Calculated properties

When Ba2InBi5 (space group I4mm, No. 107) (-3.6% uniaxial strain parallel to [110]) is calculated with DFT-HSE06, the mean atomic volume is 33.9 Å3/atom.

When Mn2Fe3Pt3 (space group R3m, No. 160) (external pressure of 3 GPa) is calculated with DFT-r2SCAN, the mean atomic volume is 13.9 Å3/atom.

When ordered Ba0.5Ca0.5HfO3 (space group P4/mmm, No. 123) is calculated with SevenNet-0 (machine-learned potential), the mean atomic volume is 14.3 Å3/atom.

When C10H3Br2Cl2IN2 (space group P1, No. 1) (external pressure of 1 GPa) is calculated with HSE06+D3, the mean atomic volume is 15.9 Å3/atom. Experiment gives C10H3Br2Cl2IN2 (P1) at ambient pressure a volume of 16.71 Å³/atom (110 K, diffraction).

When AuSnSb (space group P4/nmm, No. 129) is calculated with optPBE-vdW, the mean atomic volume is 27.1 Å3/atom.

We ran optB88-vdW on TaNiGe (space group P4/nmm) and found that its mean atomic volume is 14.5 Å3/atom.

When Sr3BiO6 (space group R-3) is calculated with BLYP, the mean atomic volume is 17.9 Å3/atom.

When Fe2S3 (space group P-31c, No. 163) is calculated with DFT-PBEsol, the mean atomic volume is 13.6 Å3/atom.